Calculated properties

Experimentally, MnS (F-43m) has a volume of 21.95 Å³/atom (diffraction). When MnS (P63/mmc) is calculated with PBE (remark: not the ground state), the atomic volume is 13.1 A^3/atom.
We ran PET-OMAD-S+D3(BJ) (machine-learned potential) on MoWS2Se2 (P-6m2, #187) (biaxially strained by -0.5% in the (0001) plane) and found that its atomic volume is 17.3 A^3/atom.
We ran PBE on Mn2Cd4Se3Te3 (Pm, #6) and found that its atomic volume is 31.5 A^3/atom.
When HfSi2O6 (C222) is calculated with PW91, the atomic volume is 17.4 A^3/atom.
When spinel In2ZnO4 (biaxially strained by +0.5% in the (001) plane) is calculated with MACE-MPA-0 (machine-learned potential), the atomic volume is 13.3 A^3/atom.
When NiCu (P-6m2, #187) is calculated with r²SCAN, the atomic volume is 10.9 A^3/atom.
When Sn3Sr2BaO9 (P4/mmm, #123) (biaxially strained by -1.5% in the (001) plane) is calculated with PBEsol, the atomic volume is 13.3 A^3/atom.
We ran LDA on KIn2CP (P4mm) (-0.75% biaxial strain in the (110) plane) (remark: doubtful: it relaxed to a cell whose proportions differ from the given one's by over 8%) and found that its atomic volume is 23.8 A^3/atom.